{"formula": "TbNi2P2", "sg": "I4/mmm", "case": "(100) surface, 7.7 Å thick film", "xc": "HSE06", "computed band gap [eV]": 0.0}
{"formula": "Y6GaAs2", "sg": "P-62m", "case": "(10-10) surface, 20.3 Å thick film", "xc": "HISS", "computed band gap [eV]": 0.0}
{"formula": "gallium phosphide", "sg": "P4_2/mnm", "case": "(001) surface, 7.7 Å thick film", "measured": "bulk GaP (F-43m): band gap = 2.26 eV (300 K)", "xc": "r²SCAN", "computed band gap [eV]": 1.8}
{"formula": "ZrSnMoSe6", "sg": "P-31c", "xc": "HSEsol", "computed band gap [eV]": 0.0}
{"formula": "GaAl2N2P", "sg": "P3m1", "case": "(11-20) surface, 5.0 Å film", "xc": "HISS", "computed band gap [eV]": 2.2}
{"formula": "TiAuAl", "sg": "F-43m", "xc": "HISS", "computed band gap [eV]": 1.1}
{"formula": "BaMnP2Se8", "sg": "P-3", "case": "(11-20) surface, 9.1 Å thick film", "xc": "r²SCAN", "computed band gap [eV]": 0.2}
{"formula": "KLaSn2O6", "sg": "P4/mmm", "xc": "HSE06@PBE", "computed band gap [eV]": 3.2}
{"formula": "ordered BaSe0.25Te0.75", "sg": "Cmmm", "xc": "HSEsol", "computed band gap [eV]": 2.3}
{"formula": "Sc3Pd2Zn", "case": "(110) film, about 9 Å thick, with Ni for the outermost Pd", "xc": "r²SCAN", "computed band gap [eV]": 0.0}
{"formula": "ZrO2", "sg": "Pca21", "case": "(110) surface, 3.6 Å film", "measured": "bulk ZrO2 (phase not stated): band gap = 5.8 eV (indirect)", "xc": "HSE06", "computed band gap [eV]": 5.0}
{"formula": "HfTiN2Se", "sg": "C2/m", "xc": "r2SCAN-L", "computed band gap [eV]": 0.0}
{"formula": "V3B3C", "sg": "Cmcm", "case": "(001) surface, 5.9 Å thick film", "xc": "HSEsol", "computed band gap [eV]": 0.0}
{"formula": "Pb3S2I2", "case": "(110) film, about 12 Å thick (on the ordered crystal's own axes), with Sn for the outermost Pb", "xc": "HSE06", "computed band gap [eV]": 2.5}
{"formula": "MoNiSi", "sg": "Pnma", "case": "(010) surface, 9.0 Å thick film", "xc": "HSE06", "computed band gap [eV]": 0.0}
{"formula": "Sr2TeBr2", "sg": "R-3m", "case": "2D sheet, 1 ML", "xc": "HSEsol+SOC", "computed band gap [eV]": 3.4}
{"formula": "In2GaAs2Sb", "sg": "P-3m1", "case": "(10-10) surface, 3.4 Å film", "xc": "vdW-DF2", "computed band gap [eV]": 0.0}
{"formula": "LaPdGe2Si", "case": "(100) film, about 11 Å thick (on the ordered crystal's own axes), with Y for the outermost La", "xc": "PBEsol+DMFT", "computed band gap [eV]": 0.0}
{"formula": "ScFe6Ge6", "sg": "P6/mmm", "case": "(10-11) surface, 7.5 Å thick film", "xc": "PBEsol", "remark": "not the ground state", "computed band gap [eV]": 0.0}
{"formula": "Ag2SbTe2Se", "sg": "Cmc2_1", "case": "(110) surface, 12.4 Å thick film", "xc": "r²SCAN", "computed band gap [eV]": 0.0}
{"formula": "SrAg2Zn", "sg": "R-3m", "case": "(11-20) surface, 9.1 Å thick film", "xc": "HSE06", "computed band gap [eV]": 0.0}
{"formula": "RbCrSe2", "sg": "R-3m", "case": "(11-20) surface, 7.6 Å thick film", "xc": "HISS", "computed band gap [eV]": 1.4}
{"formula": "Ca5Ag4Zn", "sg": "P4/mmm", "case": "(101) surface, 10.7 Å thick film", "xc": "LDA", "computed band gap [eV]": 0.0}
{"formula": "Ga3N2P", "sg": "Cmc2_1", "case": "(110) surface, 10.2 Å thick film", "xc": "HSE06", "computed band gap [eV]": 2.6}
{"formula": "HfPdSi", "sg": "P-62m", "case": "(10-10) surface, 13.2 Å film", "xc": "HSE06", "computed band gap [eV]": 0.0}
{"formula": "Ba2AuSe", "sg": "Pmmn", "case": "(100) surface, 9.1 Å thick film", "xc": "HSE06", "computed band gap [eV]": 0.0}
{"formula": "CaBiO3", "sg": "R-3", "xc": "HSE12", "computed band gap [eV]": 1.8}
{"formula": "monoclinic Ba2BiSbO6", "case": "(010) surface, 9.0 Å thick film", "xc": "HISS", "computed band gap [eV]": 2.0}
{"formula": "ZrS2Br2", "sg": "C2/m", "case": "sheet, 1 layer", "xc": "HSE06+D3", "computed band gap [eV]": 2.5}
{"formula": "GeSe", "sg": "Imm2", "case": "(100) surface, 11.3 Å film", "measured": "bulk GeSe (orthorhombic, Pnma): band gap = 1.16 eV", "xc": "HSE06", "computed band gap [eV]": 1.4}
{"formula": "CaPtH4", "sg": "Immm", "xc": "HSE06", "computed band gap [eV]": 1.9}
{"formula": "TiMnO4", "sg": "I-4m2", "case": "(100) surface, 5.6 Å thick film", "xc": "HSE06", "computed band gap [eV]": 1.8}